We ran r2SCAN-L on trigonal Cu$_3$O [P-31m, No. 162] (6 GPa) and found that its calculated energy gap is 0.0 eV. We ran PET-OMat-S (machine-learned potential) on rhombohedral Ir$_4$Ni [R-3m, No. 166] ((0001)-plane biaxial strain: -3%, cell clamped out of plane) and found that its lowest zone-center optical phonon frequency (negative if imaginary) is 69.89 cm^-1. We ran r2SCAN+D3(BJ) on trigonal ZrPtSe$_2$Te$_2$ [P3m1, No. 156] (+0.75% strain applied along the [11-20] axis) and found that its near-Fermi-level density of states (DOS, window half-width ≈ 0.2 eV) is 0.171 states/eV per atom, its strain energy E$_s$ is 0.441 meV/atom and its uniaxial stress σ (positive in tension) is 0.757 GPa. When tetragonal Y$_2$SiSe [P4/mmm, No. 123] (at the lattice parameters of Sc$_2$SiSe) is calculated with GGA-PBEsol, the near-Fermi-level density of states (DOS, window half-width ≈ 0.2 eV) is 0.225 states/eV per atom, the average band velocity magnitude at E$_F$ is 5.762 10⁵ m/s, the orientationally averaged unscreened plasma frequency is 3.566 eV, the free-carrier plasma energy in the ab plane is 3.546 eV, the c-axis Drude plasma frequency is 3.605 eV and the (ρλ)_avg over directions is 26.64 10⁻¹⁶ Ω m². Experimentally, Mg2Si (Fm-3m) has a band gap of 0.77 eV (antifluorite, 0 K, indirect). When cubic Mg$_2$Si [Fm-3m, No. 225] is calculated with r2SCAN0, the calculated energy gap is 1.3 eV. We ran LDA on cubic NaLiO [F-43m, No. 216] (remark: without LO-TO splitting) and found that its ω$_{max}$(Γ) is 392 cm^-1. We ran GGA-PBEsol on cubic NiGaSn [F-43m, No. 216] and found that its V/N is 17 A^3/atom. When orthorhombic BSeCl [Amm2, No. 38] (-1% strain applied along the [010] axis) is calculated with HSE06+D3 (remark: without LO-TO splitting), the ω$_{max}$(Γ) is 1013 cm^-1. We ran optB88-vdW on CaAl2Se4 [I422] and found that its V/N is 25 A^3/atom. We ran GGA-PBEsol on Sr2Au3Ga [Pmm2] (remark: without LO-TO splitting) and found that its ω$_{max}$(Γ) is 194 cm^-1. We ran GGA-PBEsol on trigonal Ta$_5$W$_4$ [P-3m1, No. 164] and found that its C33 is 379.8 GPa, its C44 is 77.18 GPa, its ν$_H$ is 0.361, its longitudinal sound speed in the polycrystalline material is 4.427 km/s, its shear sound speed (polycrystalline) is 2.064 km/s and its Debye temperature derived from elastic moduli is 271.1 K. When tetragonal CaPdGa$_2$Sn [I4mm, No. 107] (at the lattice parameters of CaPdGa$_2$Ge) is calculated with HSE06, the near-Fermi-level density of states (DOS, window half-width ≈ 0.2 eV) is 0.249 states/eV per atom. We ran r²SCAN on monoclinic Cu$_3$AsS$_2$Se$_2$ [C2, No. 5] and found that its lowest zone-center optical phonon frequency (negative if imaginary) is 66.69 cm^-1. We ran r²SCAN on MgCd2Hg2S5 [R3m] and found that its V/N is 25 A^3/atom. In experiments on AuCu (P4/mmm), the formation enthalpy is -18 kJ/mol, or -0.0932 eV per atom (at 320 K, by liquid tin solution calorimetry). We ran RPA@r2SCAN on L10 AuCu [P4/mmm, No. 123] and found that its E$_f$ is -0.1 eV atom⁻¹. When SrNiSiN [P4/nmm] is calculated with r2SCAN+rVV10, the near-Fermi-level density of states (DOS, window half-width ≈ 0.2 eV) is 0.326 states/eV per atom.